Formula  Symmetry  Functional  Remark  Calculated energy gap [eV]  experiment
CaAl2Si6O16  P1  an optimally tuned hybrid  -  8.9  -
Sm5Pt2Te2  Cmce  hybrid DFT (HSE06)  4f levels left out  0.0  -
BiZr4Te3  Pmmn  DFT (r2SCAN)  -  0.0  -
BaSn3S4  Pm  hybrid DFT (HSE06)  -  1.3  -
MnCr2Se4  C2/m  hybrid DFT (HSE06)  -  1.2  -
CsErZnTe3  Cmcm  hybrid DFT (HSE06)  4f levels left out  2.1  band gap = 2.12 eV (orthorhombic, approximate)
Ba2OTe  P4/nmm  hybrid DFT (HSE06)  -  2.6  band gap = 2.93 eV (single crystal, optical absorption edge)
TbHTe  P-6m2  hybrid DFT (HSE06)  4f levels left out  2.2  -
La4ON2  I4/mmm  DFT (r2SCAN)  -  0.0  -
double perovskite Sr2ScSbO6  P21/c  G0W0 with spin-orbit coupling  -  6.6  -
TmMoO4  C2/c  hybrid DFT (HSE06)  4f levels left out  1.5  -
sodalite-type Ca4Al6O12Te  -  DD-r2SCANH with spin-orbit coupling  -  5.5  -
Y5AuTe4  I4/m  hybrid DFT (HSE06)  -  0.0  -
Li2EuGeS4  I-42m  hybrid DFT (HSE06)  -  2.1  band gap = 2.54 eV (tetragonal)
Mg5SeS4  R-3m  DFT (r2SCAN)  -  2.7  -
Bi2GeTe4  R-3m  r2SCAN+D4  without spin-orbit coupling  0.9  band gap = 0.18 eV